According to r2SCAN meta-GGA, V4CP3 [P63/mmc] has a bulk modulus B of 207 GPa. At the r2SCAN meta-GGA level, Gd2Ir5SnSi2 [#127] shows a bulk modulus B of 188 GPa. According to DFT (PBE), BaNdV2O6 [#225] (nonmagnetic calculation) has a bulk modulus B of 187 GPa. According to r²SCAN+rVV10, Nd4C6H3 [#220] has a bulk modulus B of 112 GPa. At the r2SCAN meta-GGA level, YAgGe [#186] shows a bulk modulus B of 88 GPa. At the r2SCAN meta-GGA level, alpha-RuP4 [#14] shows a bulk modulus B of 157 GPa. According to DFT (PBE), RuBe [#221] has a bulk modulus B of 223 GPa. According to DFT (PBE), Ti2Nb7Ga [#123] has a bulk modulus B of 150 GPa. At the r2SCAN meta-GGA level, NaLaGe [#62] shows a bulk modulus B of 43 GPa. According to r²SCAN+rVV10, Rb2Se3 [Cmc21] has a bulk modulus B of 18 GPa. According to r2SCAN meta-GGA, Cu3Au-type Ni3Sn has a bulk modulus B of 187 GPa. At the r2SCAN meta-GGA level, CoNiAlSi2 [P3m1] shows a bulk modulus B of 183 GPa. According to r²SCAN+rVV10, Rb3AgSnO5 [#2] has a bulk modulus B of 37 GPa. According to r²SCAN+rVV10, YCoSn [#189] has a bulk modulus B of 94 GPa. According to r2SCAN meta-GGA, YCuBi2 [#129] has a bulk modulus B of 68 GPa. According to r2SCAN meta-GGA, BaTe2O6 [Cmcm] has a bulk modulus B of 87 GPa. Experimentally, BaTe2O6 (Cmcm) has a bulk modulus of 88 GPa (synchrotron X-ray diffraction in a diamond-anvil cell). At the r²SCAN+rVV10 level, CuGe2O5(OH) [#31] shows a bulk modulus B of 205 GPa. At the r2SCAN meta-GGA level, Lu4P2S3 [Cm] shows a bulk modulus B of 69 GPa. According to r²SCAN+rVV10, half-Heusler LuPdBi has a bulk modulus B of 96 GPa. According to r2SCAN meta-GGA, Ag3Sb [#59] has a bulk modulus B of 84 GPa. According to r2SCAN meta-GGA, OsBeSi [#43] has a bulk modulus B of 256 GPa. At the r2SCAN meta-GGA level, V2CrIr4Zn [P4/mmm] shows a bulk modulus B of 268 GPa. At the r2SCAN meta-GGA level, PdSn [#62] (nonmagnetic calculation) shows a bulk modulus B of 108 GPa. According to r²SCAN+rVV10, K2V3O8 [#100] has a bulk modulus B of 45 GPa. At the r²SCAN+rVV10 level, Si4BiAs5 [#8] shows a bulk modulus B of 29 GPa. At the r2SCAN meta-GGA level, PtCdPb [#62] shows a bulk modulus B of 74 GPa. At the r2SCAN meta-GGA level, Ba9P4Br6 [#12] shows a bulk modulus B of 22 GPa. According to DFT (PBE), MoN [Pm-3m] has a bulk modulus B of 313 GPa. When MoN (δ, hexagonal) is measured, the bulk modulus is 345 GPa. At the r²SCAN+rVV10 level, K2Tl2Al3F13 [#2] shows a bulk modulus B of 39 GPa. At the r2SCAN meta-GGA level, YCo2B2C [#139] shows a bulk modulus B of 191 GPa. At the r²SCAN+U level, Ni10Si3O16 [#166] shows a bulk modulus B of 208 GPa. At the r2SCAN meta-GGA level, LaAu3Sb2 [#129] shows a bulk modulus B of 81 GPa.